DFT results

formula  space group  case  theory  remark  result  expt.
In3Al2BP6  P3m1  -  GFN1-xTB (tight binding)  -  volume 22.5 Å³/atom  -
C3F3BrN2S3  P21/m  -  HSE06+D3(BJ)  -  mean electron effective mass 3.45 m_e  -
MnS2Te  No. 166  +2% biaxial strain in the (0001) plane  r²SCAN  -  net magnetic moment 1.07 μB/atom  -
Ag3Ta  No. 225  -  PET-OMAD-S (machine-learned potential)  -  shear modulus (Hill average) 29.65 GPa; Young's modulus (Hill average) 83.62 GPa; elastic constant C11 247.6 GPa; elastic constant C12 62.68 GPa; elastic constant C13 153.8 GPa; elastic constant C33 157.7 GPa  -
CaCdSn  P63/mmc  -  GGA-PBEsol  -  lowest optical phonon at the zone centre (negative if imaginary) -87.17 cm⁻¹  -
Ge2N8SiSn3  No. 160  +0.5% uniaxial strain along [1-100]  GGA-PBEsol  -  volume 11.3 Å³/atom  -
F6MoPb  No. 225  -  r²SCAN  -  density of states within about 0.2 eV of the Fermi level 1.013 states/eV per atom; spin polarisation near the Fermi level 100 %; largest spin moment on one atom 1.747 μB; energy relative to the R-3m structure 11.39 meV/atom  -
η2-AlCu  No. 12  +2.25% biaxial strain in the (001) plane, other dimensions held  r²SCAN  -  density of states within about 0.2 eV of the Fermi level 0.201 states/eV per atom; energy relative to the unstrained cell 11.67 meV/atom; mean in-plane stress, positive in tension 5.993 GPa  -
MoNbAs3  C2/m  -  PBEsol+DMFT  -  calculated band gap 0.00 eV  -
CrPd3Rh5  No. 44  -  GGA-PBEsol  -  formation energy 0.00 eV/atom  -
AgNiPd4Sn2  No. 38  -  GGA-PBEsol  -  formation energy -0.36 eV/atom  -
HfO5PbSi  No. 15  -  HSE  -  mean distance from the Pb site to its 5 nearest neighbours 2.575 Å  -
GaMoRh6  No. 123  +2.4% uniaxial strain along [100]  r²SCAN  doubtful  energy relative to the unstrained cell 8.689 meV/atom  -
Ni3Pb4  No. 166  -  MACE-MPA-0 (machine-learned potential)  -  lowest optical phonon at the zone centre (negative if imaginary) 56.30 cm⁻¹  -
AlNaSe4Si  No. 82  -  SevenNet-l3i5 (machine-learned potential)  -  formation energy -0.79 eV/atom  -
Co5Ni4  No. 139  -  GGA-PBEsol  -  volume 10.4 Å³/atom  -
Y3NbO7  Cmcm  -  GW (G0W0@r2SCAN)  -  calculated band gap 4.67 eV  -
IrTi  No. 123  -0.8% uniaxial strain along [001]  HSE  -  volume 14.7 Å³/atom  unstrained IrTi (P4/mmm): volume 14.74 Å³/atom (diffraction)
GeSe2  No. 43  -  HSE  -  calculated smallest direct gap 2.624 eV  GeSe2 (P21/c): band gap 2.5 eV (crystalline)
B4Co3Fe4Ni  No. 38  -  PBEsol+DMFT  -  largest lasting moment of a d shell in the paramagnet 1.125 μB; largest instantaneous moment of a d shell 2.049 μB; mass enhancement of the quasiparticles 2.177  -
As2In3NaSe2  No. 115  -  PET-MAD-S 1.6 (machine-learned potential)  without LO-TO splitting  highest zone-center phonon frequency 232 cm-1  -
Sn2SeTe  Pmn21  +2.4% uniaxial strain along [100], other dimensions held  LDA  -  calculated band gap 0.60 eV  -
AgHSeZn  No. 166  -  HSE  -  calculated smallest direct gap 2.575 eV  -
Cs3F6Ti  No. 139  -  HSE  -  calculated band gap 2.88 eV  -